DFT results

formula & symmetry & theory & remark & result & experimental value \\
\hline
TiIrPtZn & I-4m2 & DFT (r2SCAN) & - & interband part of Im ε(ω) at a photon energy of 3 eV 22; interband part of Im ε(ω) at a photon energy of 5 eV 9.6 & - \\
HfZrTiNi4As4 & Pm & DFT (r2SCAN) & - & average atomic basin volume of hafnium from Bader analysis 13.4 Å3; average atomic basin volume of zirconium from Bader analysis 13.4 Å3; average atomic basin volume of titanium from Bader analysis 10.5 Å3; average atomic basin volume of nickel from Bader analysis 12.9 Å3; average atomic basin volume of arsenic from Bader analysis 20.4 Å3 & - \\
La3YFe4O12 & Pm & r²SCAN+U shifted to the HSE06 gap & - & RI (long-wavelength limit) 2.22; ion-clamped dielectric constant 4.94; real part of the complex refractive index at 589 nm 2.30; optical anisotropy Δn in the long-wavelength limit 0.027; birefringence at 589 nm 0.030; V-number 19 & - \\
FePtCu & Imm2 & DFT (r2SCAN) & - & magnitude of m_s(Fe) with SOC 3.26 Bohr magnetons; magnitude of m_s(Pt) with SOC 0.32 Bohr magnetons; total spin moment M_spin with spin–orbit coupling (SOC) 3.52 μB per formula unit & - \\
Li5Fe5Si7O24 & P1 & r²SCAN+U shifted to the HSE06 gap & - & RI (long-wavelength limit) 1.63; ion-clamped dielectric constant 2.64; real part of the complex refractive index at 589 nm 1.65; optical anisotropy Δn in the long-wavelength limit 0.053; birefringence at 589 nm 0.061; V-number 31 & - \\
LaIrSi2 & R-3m & DFT (r2SCAN) & - & principal component of the electric field gradient at the lanthanum site 1.51 ×10²¹ V/m²; η_Q(La) 0.00; magnitude of the La quadrupole coupling constant 7.54 MHz; frequency of the uppermost La NQR line 1.62 MHz; principal component of the electric field gradient at the silicon site 1.45 ×10²¹ V/m²; η_Q(Si) 0.00 & - \\
Fr2PuSe3 & C2/m & r²SCAN+rVV10 & - & Pu–Se nearest-neighbor distance 2.87 Å; Fr–Se nearest-neighbor distance 3.43 Å & - \\
Cs4Pa3Ge4O17 & C2/m & DFT (r2SCAN) & - & Ge–O nearest-neighbor distance 1.74 Å; Pa–O nearest-neighbor distance 2.13 Å; Cs–O nearest-neighbor distance 3.01 Å & - \\
Ca2MgPd2 & C2/c & DFT (r2SCAN) & - & elastic stiffness constant C44 22.3 GPa; elastic stiffness constant C55 24.3 GPa; elastic stiffness constant C66 26.8 GPa; elastic stiffness constant C15 -7.5 GPa; elastic stiffness constant C25 -0.2 GPa; elastic stiffness constant C35 0.0 GPa & - \\
Ni2Ir & Immm & DFT (r2SCAN) & - & Fermi-level DOS projected onto Ni 3d orbitals (per eV per Ni atom) 0.75; Fermi-level DOS projected onto Ir 5d orbitals (per eV per Ir atom) 0.84 & - \\
Ti2MoAl & P4/mmm & DFT (r2SCAN) & - & L* value 79; color coordinate a* 0.00; b* (CIELAB color) 2; chroma in the CIE L*a*b* colour space 2 & - \\
Sc4RhZnGa2 & R-3m & DFT (r2SCAN) & - & interband part of Im ε(ω) at a photon energy of 3 eV 14; interband part of Im ε(ω) at a photon energy of 5 eV 8.7 & - \\
Ag3ReBr2F6 & C2/m & DFT (r2SCAN) & - & principal component of the electric field gradient at the rhenium site 28.8 ×10²¹ V/m²; η_Q(Re) 0.65; magnitude of the Re quadrupole coupling constant 1352 MHz; frequency of the uppermost Re NQR line 379 MHz; principal component of the electric field gradient at the bromine site 16.1 ×10²¹ V/m²; η_Q(Br) 0.63 & - \\
Nb2PdPt3 & Pmm2 & DFT (r2SCAN) & - & λ at the reflectance dip 480 nm; reflectance at the dip 52 % & - \\
La3Pd2Ge4 & C2/m & DFT (r2SCAN) & - & volume-normalised absorption cross-section of a small spherical particle in water over 400–700 nm 16 μm²/μm³; volume-normalised absorption cross-section of a small spherical particle in water over 700–1350 nm 6.5 μm²/μm³ & - \\
Y2AgGa3 & P6_3/mmc & DFT (r2SCAN) & - & free-carrier plasma energy without interband screening 2.19 eV; minimum unscreened plasma energy over polarizations 1.99 eV; lowest plasmon excitation energy 13.55 eV; −Re(ε)/Im(ε) at a wavelength of 633 nm 0.12; solar absorptance of an opaque sample 45 %; visible light transmittance of a 10 nm film 28 % & - \\
Na3Li2AgCl6 & C2/m & DFT (r2SCAN) & - & Li–Cl nearest-neighbor distance 2.62 Å; Na–Cl nearest-neighbor distance 2.71 Å; Ag–Cl nearest-neighbor distance 2.75 Å & - \\
Cs3BS3 & P2_1/c & r²SCAN+rVV10 & - & average partial charge on cesium by Bader partitioning 0.80 e; average partial charge on boron by Bader partitioning 1.69 e; average partial charge on sulfur by Bader partitioning -1.36 e & - \\
Sr2Ag3InGe4 & P-4m2 & DFT (r2SCAN) & - & cell volume per atom 22.4 Å³/atom & - \\
SrPd2P2 & I4/mmm & DFT (r2SCAN) & metallic, and in good metals electrons carry most of the heat & electronic part of the thermal conductivity at 300 K derived from the electrical resistivity via the W–F law 31 W m⁻¹ K⁻¹; K/μ 2.11; speed of longitudinal sound waves 5.19 km/s; transverse speed of sound 2.80 km/s; average sound velocity 3.12 km/s; Debye temperature 357 K; minimum lattice thermal conductivity 0.89 W m⁻¹ K⁻¹ & Debye temperature = 302 K (single crystal, calorimetric, relaxation calorimetry) \\
Mn3CrP6Te2O24 & P1 & r²SCAN+U & - & pressure derivative of the band gap 1.5 meV/GPa; computed V(dE_g/dV) -0.06 eV; computed a_V (lowest direct gap) -1.00 eV; log-log slope of magnetic moment versus volume 0.01; K 41.2 GPa & - \\
Pt2AgZn & P4/mmm & DFT (r2SCAN) & - & cell volume per atom 15.2 Å³/atom & - \\
PdSb3 & Im-3 & r²SCAN+rVV10 & - & interband part of Im ε(ω) at a photon energy of 0.5 eV 66; interband part of Im ε(ω) at a photon energy of 0.75 eV 27; interband part of Im ε(ω) at a photon energy of 1 eV 21; interband part of Im ε(ω) at a photon energy of 1.25 eV 28; interband part of Im ε(ω) at a photon energy of 1.5 eV 28; interband part of Im ε(ω) at a photon energy of 2 eV 27 & - \\
Fe2RhCu & P4/mmm & DFT (r2SCAN) & - & magnitude of the Cu quadrupole coupling constant 9.22 MHz; frequency of the uppermost Cu NQR line 4.61 MHz & - \\
HgSbAs & R3m & r²SCAN+rVV10 & - & real part of the dielectric constant at a wavelength of 633 nm 22; ε_2 at 633 nm 13 & - \\
ordered Rb0.5K0.5F3 & C2/m & DFT (r2SCAN) & - & E above hull 75 meV per atom; cohesion energy 2.35 eV atom⁻¹; density ρ 2.52 g cm⁻³ & - \\
CsNdCdTe3 & Cmcm & r²SCAN+rVV10 & - & m_e* 0.59 m_e & - \\
Tl3LaTm2Se6 & C2/m & r²SCAN+rVV10 & - & m_e* 0.79 m_e & - \\
ScGaAl & P-6m2 & DFT (r2SCAN) & - & average partial charge on scandium by Bader partitioning 1.37 e; average partial charge on gallium by Bader partitioning -1.98 e; average partial charge on aluminum by Bader partitioning 0.61 e & - \\
Pt6AuAl & P4/mmm & DFT (r2SCAN) & - & Fermi-level DOS projected onto Pt 5d orbitals (per eV per Pt atom) 1.08; Fermi-level DOS projected onto Au 5d orbitals (per eV per Au atom) 0.33; Fermi-level DOS projected onto Al 3p orbitals (per eV per Al atom) 0.13 & - \\
SrGa2Ge2 & Pnma & DFT (r2SCAN) & - & L* value 79; color coordinate a* -1; b* (CIELAB color) -3; chroma in the CIE L*a*b* colour space 3 & - \\
Au7Zn2Al2 & Imm2 & DFT (r2SCAN) & - & principal component of the electric field gradient at the aluminum site 1.30 ×10²¹ V/m²; η_Q(Al) 0.34; magnitude of the Al quadrupole coupling constant 4.61 MHz; frequency of the uppermost Al NQR line 1.35 MHz & - \\